First-principles data

According to LDA+SOC, Heusler ZrCu2Al has an electronic DOS in a window of about ±0.2 eV centered on the Fermi energy of 0.319 states/eV per atom and a ⟨vF⟩ of 7.087 10⁵ m/s. At the PET-OMAD-S (machine-learned potential) level, rhombohedral NaNbO3 (R3c, #161) shows a V/N of 12 Å3/atom. When it is measured, the volume is 11.93 Å³/atom (84 K, diffraction). At the PBEsol level, Al2PSb (P3m1) (-4.5% biaxial strain in the (0001) plane, other dimensions held) shows a strain energy of 55.04 meV/atom and a direction-averaged in-plane stress σip (positive for tension) of -8.690 GPa. According to r²SCAN+rVV10, gray tin (Sn) (at 1.5 GPa) has a V/N of 34 Å3/atom. Experimentally, Sn (Fd-3m) at ambient pressure has a volume of 34.19 Å³/atom (diffraction). According to PET-OMAD-S (machine-learned potential), TaRuSb (F-43m) has a GH of 57.88 GPa, a Hill Young's modulus EH of 157.8 GPa, an elastic stiffness coefficient c11 of 266.9 GPa, an elastic stiffness coefficient c12 of 154.0 GPa, an elastic stiffness coefficient c44 of 58.84 GPa and a VRH Poisson's ratio of 0.363. At the r²SCAN+D3(BJ) level, AlBNP (R3m) (+3% shear strain between [1-100] and [0001]) shows a strain energy of 2.898 meV/atom and a shear stress component of 2.708 GPa. At the GFN1-xTB (tight binding) level, SiC (P3m1, #156) shows a calculated direct band gap of 2.177 eV. Measurements on SiC (cubic, F-43m) find a smallest direct gap of 6.0 eV (300 K). At the PBEsol level, CuAu-ordered Ga2AsP (P-4m2, #115) shows a GH of 47.98 GPa, a Hill Young's modulus EH of 119.0 GPa, an elastic stiffness coefficient c11 of 149.1 GPa, an elastic stiffness coefficient c12 of 26.33 GPa and an elastic stiffness coefficient c13 of 53.98 GPa. At the PET-OMAD-S (machine-learned potential) level, CdAs2O6 (P-31m, #162) (+0.75% uniaxial strain along [0001]) shows an average κL at 300 K of 9.155 W/(m·K), a κph(300 K) perpendicular to the c axis of 11.25 W/(m·K), a c-axis κ_lat at 300 K of 4.970 W/(m·K) and a direction-averaged lattice contribution to the thermal conductivity at 300 K with every element isotopically pure of 9.264 W/(m·K). According to PBEsol, BeZn3S4 (P-43m, #215) has a formation energy from the elements of -0.9 eV/atom. At the PBEsol on HSE06 bands + SOC level, zinc-blende GaSb (F-43m) (-2% uniaxial strain along [001]) shows a one-third of the trace of the electron mobility tensor at 300 K of 22340 cm² V⁻¹ s⁻¹, an electron mobility along the stress direction at 300 K of 23960 cm² V⁻¹ s⁻¹, an electron mobility μe at 300 K averaged over directions normal to the stress axis of 21530 cm² V⁻¹ s⁻¹, a 300 K hole mobility μp, avg. over crystal directions of 2429 cm² V⁻¹ s⁻¹, a 300 K mobility of holes in the loading direction of 3792 cm² V⁻¹ s⁻¹ and an average hole mobility perpendicular to the stress at 300 K of 1747 cm² V⁻¹ s⁻¹. When unstrained GaSb (cubic, F-43m) is measured, the electron mobility is 5000 cm²/(V s) (300 K). When unstrained GaSb (zincblende, F-43m) is measured, the hole mobility is 1000 cm²/(V s). At the TPSS level, TiRu (R-3m, #166) shows a V/N of 14 Å3/atom. In the lab, TiRu (Pm-3m) shows a volume of 14.47 Å³/atom (diffraction). At the PET-OMAD-S (machine-learned potential) level, rock-salt ZrC (+3% biaxial strain in the (001) plane) shows a frequency of the lowest Γ-point optical mode (negative values denote imaginary frequencies) of 322.3 1/cm. According to LDA, TiMoC (I41md, #109) has a calculated band gap Eg of 0.0 eV. At the LDA level, LiInGe (F-43m, #216) (on the lattice of LiInSn) shows an electronic DOS in a window of about ±0.2 eV centered on the Fermi energy of 0.098 states/eV per atom. At the MEAM (force field) level, B2 PdCu (Pm-3m) (-2.4% biaxial strain in the (001) plane) (remark: without LO-TO splitting) shows an ω_max(Γ) of 184 1/cm. According to r2SCAN, HfNiSi (F-43m, #216) (remark: without LO-TO splitting) has an ω_max(Γ) of 308 1/cm. At the PBEsol+D3 level, cubic CsCdCl3 (Pm-3m) shows an average electron effective mass of 0.24 m_0. According to LDA, Cd4Te3S (P-43m, #215) has an enthalpy of mixing ΔH_mix from the F-43m end members CdTe and CdS of 26.53 meV/atom. According to PBE, VNbCB (R3m) has a V/N of 11 Å3/atom. At the PET-OMAD-S (machine-learned potential) level, zinc-blende HgTe shows a V/N of 35 Å3/atom. Measurements on it find a volume of 33.85 Å³/atom (diffraction). At the PBEsol level, Al2NP (P3m1) (remark: doubtful) shows a linear thermal expansion coefficient perpendicular to the c axis at 300 K of 6.336 ×10⁻⁶ K⁻¹ and a linear thermal expansion coefficient parallel to the c axis at 300 K of 1.189 ×10⁻⁶ K⁻¹. At the PBEsol level, RbKH2 (P4/mmm) shows a transverse elastic wave velocity in the polycrystal of 2.141 km/s and a θD from elastic constants of 243.6 K. According to HSE06@PBE, B3 AlAs (-0.5% uniaxial strain along [111]) has a calculated direct band gap of 2.796 eV. In the lab, unstrained AlAs (zincblende, F-43m) shows a smallest direct gap of 3.03 eV (300 K, excitonic gap, high impurity content, photoluminescence). According to MS2, Na4H3I (Pm-3m, #221) has a formation energy from the elements of -0.4 eV/atom. At the PET-MAD-S 1.6 (machine-learned potential) level, rock-salt YAs (remark: without LO-TO splitting) shows an ω_max(Γ) of 180 1/cm. At the PBE level, Ni3In2S2 shandite shows a V/N of 17 Å3/atom. According to PBE+D3, alpha-LiFeO2-type LiInO2 (+1% biaxial strain in the (001) plane) has a calculated band gap Eg of 1.9 eV. Experimentally, LiInO2 (I41/amd) has an optical gap of 4.0 eV (from a Tauc plot, at an unstated temperature, by diffuse reflectance, on a powder). According to PBEsol, LiAuGe (P63/mmc) has an intrinsic resistivity at 300 K of 20 micro-ohm cm. According to PBEsol, HfTi3N2 (Amm2, #38) has an electronic DOS in a window of about ±0.2 eV centered on the Fermi energy of 0.465 states/eV per atom, a GH of 118.5 GPa, a Hill Young's modulus EH of 300.0 GPa, a directionally averaged bare plasma frequency of 3.776 eV, a ρ × λ (directional average) of 13.52 10⁻¹⁶ Ω m² and a VRH Poisson's ratio of 0.266. At the PBE level, defect chalcopyrite ZnGa2Te4 shows a formation energy from the elements of -0.4 eV/atom. At the AM05 level, TiMoN2 (P-6m2, #187) shows an electronic DOS in a window of about ±0.2 eV centered on the Fermi energy of 0.338 states/eV per atom and a ⟨vF⟩ of 2.082 10⁵ m/s.